Simulation summary

formula	symmetry	system	functional	remark	result	observed
Bi1 In2 Te6 Ti1	Cm, no. 8	-	r2SCAN+D3(BJ)	-	formation energy -0.42 eV per atom	-
Ag2 Ga2 Mg1 Y2	P-1, no. 2	ordered P-1 structure	PET-OMat-S (machine-learned potential)	-	transverse speed of sound in a polycrystal 2.143 km/s; elastic Debye temperature 257.6 K	-
Hg3 Pb1 S2 Se2	Pmm2, no. 25	ordered Aem2 structure	GGA-PBEsol	-	formation energy -0.20 eV per atom	-
Mn2AlB2 MAB phase	-	[001] axis strained uniaxially by +2%	GGA-PBEsol	-	lattice constant a 2.856 Å; lattice constant b 10.97 Å; lattice constant c 2.854 Å; density 5.885 g/cm³; mean distance to the nearest neighbour 1.992 Å; shortest distance from Mn to its first shell of neighbours 2.121 Å	Mn2AlB2 (orthorhombic Fe2AlB2-type MAB phase, Cmmm): a = 2.919, b = 11.06, c = 2.901 Å (ceramic, XRD Rietveld refinement, on the paper's own axes)
mawsonite Cu6Fe2SnS8	-	-	HSE06 hybrid DFT	not the ground state	net magnetic moment 0.47 μB per atom	-
Hf2 N4 Zr3	P-3m1, no. 164	biaxial ε_∥ = -1.5%, (0001) plane	GGA-PBEsol	-	volume 12.7 Å³ per atom	-
Li2 Si1 Te4 Zn1	P1, no. 1	-	SevenNet-0 (machine-learned potential)	-	formation energy -0.48 eV per atom	-
Sr2MnNbO6	Fm-3m	started as I4/mmm	r2SCAN meta-GGA	doubtful: the cell's symmetry or starting geometry may have kept it from a lower structure	energy relative to the Fm-3m structure 0.00 meV/atom	-
PbMgSe2	Amm2	-	r2SCAN+rVV10	-	density 6.170 g/cm³; mean distance to the nearest neighbour 2.725 Å; lattice constant a 4.189 Å; lattice constant b 4.056 Å; lattice constant c 12.34 Å; mean distance from the Mg site to its 5 nearest neighbours 2.846 Å	-
Zr5TaSiC3	P3m1	on the lattice of Ti5TaSiC3	r2SCAN meta-GGA	-	density of states within about 0.2 eV of the Fermi level 0.436 states/eV per atom	-
Ca2 Nb1 O4	I4/mmm, no. 139	-	HSE06 hybrid DFT	-	volume 13.4 Å³ per atom	-
Cu1 In4 O7	C2/m, no. 12	-	GGA-PBEsol	-	theoretical band gap 0.00 eV	-
Fe1 O6 Pb2 Zr1	Fm-3m, no. 225	with the lattice vectors of TiFePb2O6	GGA-PBEsol	-	density of states within about 0.2 eV of the Fermi level 0.321 states/eV per atom; spin polarisation near the Fermi level -100 %; largest spin moment on one atom 1.552 μB	-
Ca6 Mo1 O12 W1	R-3, no. 148	[11-20] axis strained uniaxially by +1%	GGA-PBEsol	doubtful	hole mass (harmonic mean over directions) 3.250 m_e	-
Au6 Ga1 Zn1	P-6m2, no. 187	-	SOGGA11	-	formation energy -0.10 eV per atom	-
C1 Fe1 Y2	Immm, no. 71	FM	r2SCAN+SOC	-	density of states within about 0.4 eV of the Fermi level 0.575 states/eV per atom; largest spin moment on one atom 1.831 μB; largest orbital moment on one atom, in size 0.038 μB	-
As1 Ga4 N2 P1	P3m1, no. 156	ordered, space group P3m1, 30% unlike pairs	optB88-vdW	-	density of states within about 0.4 eV of the Fermi level 0.077 states/eV per atom	-
Pb7 S3 Se3 Te1	R3m, no. 160	biaxial ε_∥ = -2%, (0001) plane	r2SCAN meta-GGA	-	strain normal to the (0001) plane 2.094 %	-
Ag1 Al2 Cu1 S3 Te1	P1, no. 1	ordered, space group P1, 50% unlike pairs	HSE06 hybrid DFT	-	theoretical band gap 1.61 eV	-
As1 In8 P7	Fmm2, no. 42	-	GFN1-xTB (tight binding)	-	bulk modulus 66 GPa	-
Ba2 Ge4 Ni1 Pt1 Ru2	P-4m2, no. 115	biaxial ε_∥ = +0.75%, (001) plane	PET-MAD-S 1.6 (machine-learned potential)	-	energy relative to the unstrained cell 0.856 meV/atom; mean in-plane stress, positive in tension 0.845 GPa	-
As2SSe2	R-3m	-	LAK	doubtful: it includes the strain energy of another functional's geometry	formation energy 0.04 eV per atom	-
Pt5Cu7	Cm	-	GGA-PBEsol	-	volume 13.0 Å³ per atom	-
Ga1 Mg1 Pt1	I4mm, no. 107	-	MACE-MPA-0 (machine-learned potential)	-	formation energy -0.61 eV per atom	-
Al1 Cu1 O2	Pna2_1, no. 33	-	GGA-PBEsol	-	formation energy -1.95 eV per atom	-
CaLa2CoBi	Imma	-	GGA-PBEsol	-	volume 28.3 Å³ per atom	-
Bi1 Li2 O6 Ta1	R3, no. 146	under +3% shear between [0001] and [11-20]	GGA-PBEsol	-	theoretical smallest direct gap 1.753 eV	-
stannite-type Cu2ZnGeS4	-	-	HSE03	-	theoretical band gap 1.55 eV	band gap = 2.25 eV (stannite, 300 K, direct)
ZrS2	P63mc	+1% biaxial strain in the (0001) plane, other dimensions held	r2SCAN+rVV10	-	mean electron effective mass 0.75 electron masses	-
Ti2WAl2	C2/m	+2.4% biaxial strain in the (001) plane	HSEsol	-	volume 16.1 Å³ per atom	-
B1 In5 P5 Sb1	Pmm2, no. 25	-	SOGGA	-	volume 23.6 Å³ per atom	-
As4 Fe4 Li1 U1	Cmmm, no. 65	-	GGA-PBEsol	without LO-TO splitting	highest zone-center phonon frequency 346 cm⁻¹	-